Computed values

crystal; space group; case; theory; remark; result; measured
Bi3ScSe6; P21/m; electrons; HSE06 with spin–orbit coupling; -; thermoelectric power at 600 K and a carrier density of 1e+21 cm⁻³ -12 μV K⁻¹; -
TiSnO4; Cmmm; neutral Sn-site vacancy, Sn-rich regime; r2SCAN; -; formation energy 9.89 eV; -
La2Ir2Sn; C2/c; 193Ir Mössbauer spectrum; r2SCAN; -; "quadrupole splitting ΔEQ of Ir 4.86 mm/s; EFG tensor eigenvalue Vzz for Ir 29.2 ×10²¹ V/m²; (Vxx − Vyy)/Vzz at the Ir site 0.71"; -
Rb2KF6; Amm2; -; r2SCAN shifted to the HSE06 gap; -; "index of refraction along a at a wavelength of 589 nm 1.35; b-axis refractive index at 589 nm 1.98; refractive index along the c axis at 589 nm 1.35"; -
SiO2(100) [I-42d] on top of ScF3(110); -; -; r2SCAN+rVV10; -; "separation work 1.43 J m-2; dipole-induced potential shift at the interface -1.32 eV"; -
Pt12Si5; I4/m; -; r2SCAN; -; real permittivity ε′ at 633 nm -0.14; -
Mn2FeNi; I-4m2; -; r2SCAN with spin–orbit coupling; -; "magnetocrystalline anisotropy constant 1.60 MJ/m³; magnetic anisotropy energy (MAE) 0.16 meV per magnetic atom; anisotropy field Ba 5.9 T; magnetic hardness parameter κ 2.10; theoretical (BH)_max 91 kJ/m³"; -
Cl as an interstitial at the interface of SiO2 on Si(111), abrupt model; -; 1.95×10¹⁴ per cm²; HSE06; "another sort of site lies lower; energies inside the insulator are largely the cost of charging the slab; a lone dopant may differ; an idealized interface; this method failed its lab check"; "interstitial site energy in the bulk-like region of Si, referenced to the main interfacial site 1.85 eV; ΔE (main interface site → interfacial interstitial site) 0.00 eV; relative defect energy of X_O in the interface, referred to the main interface site -0.88 eV"; -
LaIrZn3; Cmcm; -; r2SCAN; -; "magnitude of CQ(Ir) 526 MHz; position of the highest-frequency peak in the iridium NQR spectrum 263 MHz"; -
Hf2Pt4Zn3; C2/m; -; r2SCAN; -; "EFG tensor eigenvalue Vzz for Hf 17.0 ×10²¹ V/m²; (Vxx − Vyy)/Vzz at the Hf site 0.19; magnitude of CQ(Hf) 1385 MHz; position of the highest-frequency peak in the hafnium NQR spectrum 296 MHz"; -
Ti2IrAu2; Cmmm; -; r2SCAN; -; "magnitude of CQ(Ir) 40.1 MHz; position of the highest-frequency peak in the iridium NQR spectrum 20.1 MHz; EFG tensor eigenvalue Vzz for Au -6.19 ×10²¹ V/m²; (Vxx − Vyy)/Vzz at the Au site 0.50; magnitude of CQ(Au) 81.9 MHz; position of the highest-frequency peak in the gold NQR spectrum 42.6 MHz"; -
RbFe2AuBr8; P-1; -; r2SCAN+U+rVV10 shifted to the HSE06 gap; -; "calculated absorption onset relative to the band gap 0.12 eV; theoretical maximum power conversion efficiency of a 0.5 μm thick solar cell from direct absorption 12.8 %"; -
PbCo2(HPO3)3; Cm; -; r2SCAN+U; -; "per-axis rms displacement of Pb atoms from equilibrium at 0 K 0.040 Å; per-axis rms displacement of Co atoms from equilibrium at 0 K 0.043 Å; per-axis rms displacement of H atoms from equilibrium at 0 K 0.128 Å; per-axis rms displacement of P atoms from equilibrium at 0 K 0.044 Å; per-axis rms displacement of O atoms from equilibrium at 0 K 0.064 Å"; -
PtOF2; Pca21; F on O's site; r2SCAN+rVV10 with HSE06 band edges; -; (0/-) acceptor level below the conduction band 0.22 eV; -
Sr4AgAuN2; Amm2; -; r2SCAN; -; "EFG tensor eigenvalue Vzz for Au -15.5 ×10²¹ V/m²; (Vxx − Vyy)/Vzz at the Au site 0.15; magnitude of CQ(Au) 205 MHz; position of the highest-frequency peak in the gold NQR spectrum 103 MHz"; -
Mg3CrRh4; P4/mmm; -; r2SCAN with spin–orbit coupling; -; "local orbital moment on Cr for spin quantisation along the c axis 0.006 Bohr magnetons; m_orb(Cr) for M ∥ a 0.004 Bohr magnetons"; -
LiInSe2; Pna21; -; r2SCAN+rVV10 and r2SCAN; -; hole polaron effective mass 1.5 m_e; -
MnOF; P41212; -; r2SCAN with spin–orbit coupling; -; "local orbital moment on Mn for spin quantisation along the c axis -0.009 Bohr magnetons; m_orb(Mn) for M ∥ a -0.010 Bohr magnetons"; -
polar orthorhombic HfO2; Pca21; substitutional In on the Hf site, in the growth limit that most favours this defect; r2SCAN with HSE06 band edges; further charges may be stable; formation energy for EF in the middle of the band gap -0.23 eV; -
CrNi2; C2/m; -; r2SCAN with spin–orbit coupling; -; "local orbital moment on Cr with [−0.54 1 −0.55] as the spin quantisation axis 0.002 Bohr magnetons; local orbital moment on Cr with [0.47 1 −1] as the spin quantisation axis 0.004 Bohr magnetons"; -
HfCo2Zn; P4/mmm; -; r2SCAN with spin–orbit coupling; -; m_orb(Co) for M ∥ a 0.057 Bohr magnetons; -
rock-salt YS; Fm-3m; -; rVV10; -; "G (polycrystalline average) 42.0 GPa; orientation-averaged Young's modulus 110 GPa; isotropic Poisson's ratio 0.305; elastic constant C12 27.3 GPa; elastic constant C13 27.3 GPa"; shear modulus = 48.9 GPa (from the elastic constants, on a single crystal), Young's modulus = 125.5 GPa (single crystal, isotropic average of ultrasonic single-crystal elastic constants), Poisson's ratio = 0.284 (single crystal, isotropic average of ultrasonic single-crystal elastic constants), C12 = 20 GPa
SnSb2Te4; R-3m; electrons; r2SCAN with spin–orbit coupling; The undoped crystal's own electrons and holes change the coefficient by 10 μV/K or more up to 10¹⁸ per cm³ at 300 K, up to 10¹⁹ at 600 K and up to 10²⁰ at 900 K, and the second set's often at heavier doping and lower temperature too. Those values, of which some even have their sign reversed, hang on the gap, and on giving electrons and holes the same relaxation time. r2SCAN usually makes a gap too narrow. HSE06 gives these bands a gap of 0.12 eV; peak thermoelectric power factor per relaxation time at 300 K for a thermopower magnitude of 100 μV/K or more 3.6 ×10¹⁰ W/(m K² s); -
TeO3; C2/m; holes; HSE06 with spin–orbit coupling; -; "thermoelectric power at 600 K and a carrier density of 1e+18 cm⁻³ 842 μV K⁻¹; thermoelectric power at 600 K and a carrier density of 1e+19 cm⁻³ 644 μV K⁻¹; thermoelectric power at 600 K and a carrier density of 1e+20 cm⁻³ 446 μV K⁻¹; thermoelectric power at 600 K and a carrier density of 1e+21 cm⁻³ 252 μV K⁻¹"; -